[GGA-PBE] BGaP2 (R3m): heat of formation = -0.2 eV atom⁻¹
[SevenNet-l3i5 (machine-learned potential)] SrZrO3 (P4/mbm): heat of formation = -3.2 eV atom⁻¹; vs observed: SrZrO3 (Pnma): formation enthalpy -1767.3 kJ/mol, or -3.6634 eV/atom (298 K)
[GGA-PBE] TiVSi4 (Amm2) (remark: doubtful: it includes the strain energy of another functional's geometry): heat of formation = -0.4 eV atom⁻¹
[DFT-LDA] orthorhombic tin(II) sulfide (Pnma), -1.2% biaxial strain in the (100) plane: lowest zone-centre optic mode frequency (negative when imaginary) = 42.09 cm⁻¹
[GGA-PBEsol] manganese(II) selenide (R-3m): volume = 19 Å^3/atom; vs observed: MnSe (P63mc): volume 24.70 Å³/atom (diffraction)
[GGA-PBE] Li2TaBiN4 (C2/m): volume = 12 Å^3/atom
[CHGNet 0.3.0 (machine-learned potential)] PdNiGe2 (P21/m): volume = 15 Å^3/atom
[PBE0@PBE] zinc-blende aluminium phosphide: theoretical band gap = 3.0 eV; vs observed: band gap 2.45 eV (300 K)
[HSE06@PBE] GeSiO4 (Cc), -1% biaxial strain in the (100) plane: theoretical min. direct gap = 6.674 eV
[GFN1-xTB (tight binding)] ordered In0.6Al0.4P (I-4m2), +2% biaxial strain in the (001) plane: volume = 25 Å^3/atom
[rev-vdW-DF2] NbReS2Se2 (P3m1): theoretical band gap = 0.0 eV
[PET-OMAD-S (machine-learned potential)] AgBS2 (R3m): heat of formation = 0.0 eV atom⁻¹
[r2SCAN+D3(BJ)] ordered Sn0.5Ge0.5Se2 (P-3m1), +2% biaxial strain in the (0001) plane: energy relative to the unstrained structure = 8.071 meV/atom, average in-plane normal stress (+ tensile, − compressive) = 2.567 GPa
[GGA-PBEsol] ordered MgSn0.5Si0.5N2 (I-4), -1.5% biaxial strain in the (100) plane: conduction-band effective mass = 0.26 mₑ
[DFT-LDA] Co9Mg5P7 (P-6), +2% uniaxial strain along [0001]: DOS within ~0.4 eV of EF = 0.640 states/eV per atom
[GGA-PBE] Al2In3N6Sc (P31m): mh* (harmonic average over directions) = 0.551 mₑ, G_VRH = 64.44 GPa, Hill Young's modulus EH = 168.4 GPa, C11 = 235.4 GPa, C12 = 110.3 GPa